We ran DFT (LDA) on Ni6SbS2 [I4mm] and found that its formation energy is -0.3 eV per atom. We ran PET-OMAD-S (machine-learned potential) on trigonal Cd5ZnSe6 [P-3m1] and found that its formation energy is -0.5 eV per atom. We ran PBE+U on orthorhombic Fe2Nb2O7 [Ima2] and found that its formation energy is -2.4 eV per atom. We ran DFT-PBE on cubic MgLiN [F-43m] and found that its formation energy is -0.6 eV per atom. We ran DFT-PBEsol on cubic ordered Ta0.25Nb0.75C [Pm-3m] and found that its formation energy is -0.7 eV per atom. When AuInGa4Se8 [F-43m] is calculated with revPBE (remark: doubtful: it includes the strain energy of another functional's geometry), the formation energy is -0.3 eV per atom. We ran DFT-PBEsol on rhombohedral BiSbTe3 [R3m] and found that its formation energy is 0.0 eV per atom. When cubic ordered Si0.5Sn0.5 [Pm-3m] is calculated with r2SCAN+rVV10 (remark: doubtful: it includes the strain energy of another functional's geometry), the formation energy is 0.6 eV per atom. We ran DFT-PBE on hexagonal Tm2NdCo9Ga6 [P6/mmm] and found that its formation energy is -0.4 eV per atom. When monoclinic ordered Sn2.5Ge1.5C [Cm] is calculated with DFT-PBEsol, the formation energy is 0.6 eV per atom. When CoPd2NiAl4 [I4mm] is calculated with r2SCAN+rVV10 (remark: doubtful: it includes the strain energy of another functional's geometry), the formation energy is -0.7 eV per atom. When Ba2ZrSnO6 [P4/mmm] is calculated with DFT-PBE, the formation energy is -2.7 eV per atom. We ran DFT-r2SCAN on monoclinic In3P2As [Cm] and found that its formation energy is -0.4 eV per atom. We ran DFT (LDA) on rhombohedral CoNi [R-3m] (remark: doubtful: it includes the strain energy of another functional's geometry) and found that its formation energy is 0.0 eV per atom. When rhombohedral Ti3TaCo8 [R3m] is calculated with SevenNet-l3i5 (machine-learned potential), the formation energy is -0.3 eV per atom. We ran DFT-PBE on hexagonal Sr2AgAuAs2 [P-6m2] and found that its formation energy is -0.9 eV per atom. When PbHfO3 [Amm2] is calculated with WC, the formation energy is -2.7 eV per atom. We ran optB88-vdW on Sn2GeAl5 [P3m1] (remark: doubtful: it includes the strain energy of another functional's geometry) and found that its formation energy is 0.1 eV per atom. We ran DFT-r2SCAN on trigonal ZrSiO4 [P312] (remark: doubtful: it includes the strain energy of another functional's geometry) and found that its formation energy is -3.2 eV per atom. In the lab, ZrSiO4 (α, I41/amd) shows a formation enthalpy of -2031.2 kJ/mol, or -3.5087 eV/atom (298 K). When rhombohedral Cs2AgV3F12 [R-3m] is calculated with PBE+U, the formation energy is -3.0 eV per atom. When Pb4As2O [I4/mmm] is calculated with DFT-PBEsol, the formation energy is -0.2 eV per atom. We ran SevenNet-l3i5 (machine-learned potential) on tetragonal Sr2HfPbO6 [I4/m] and found that its formation energy is -2.5 eV per atom. When rutile TeO2 is calculated with DFT-PBEsol, the formation energy is -0.9 eV per atom. As measured, TeO2 (P41212) has a formation enthalpy of -322.7 kJ/mol. We ran PET-OMat-S (machine-learned potential) on orthorhombic Ti2TaPd3Ge3 [Amm2] and found that its formation energy is -0.6 eV per atom. We ran MACE-MPA-0 (machine-learned potential) on monoclinic MgZnAs2O7 [C2] and found that its formation energy is -1.7 eV per atom. When rhombohedral Si2CGe [R3m] is calculated with DFT-PBE, the formation energy is 0.4 eV per atom. When rock-salt ScN [Fm-3m] is calculated with optB86b-vdW (remark: doubtful: it includes the strain energy of another functional's geometry), the formation energy is -2.2 eV per atom. Experimentally, it has a formation enthalpy of -284.5 kJ/mol (single crystal, 298 K). We ran DFT-PBEsol on trigonal ZrTa [P-3m1] and found that its formation energy is 0.2 eV per atom. We ran MACE-MPA-0 (machine-learned potential) on cubic LaPdSn [F-43m] and found that its formation energy is -0.8 eV per atom. We ran DFT-PBEsol on orthorhombic V3Mn3Sn2 [Amm2] and found that its formation energy is 0.0 eV per atom. We ran DFT-r2SCAN on orthorhombic ordered SrHf0.5Ti0.5O3 [Pmm2] and found that its formation energy is -3.6 eV per atom. We ran rVV10 on WTiMo2Te8 [Pmm2] and found that its formation energy is -0.2 eV per atom.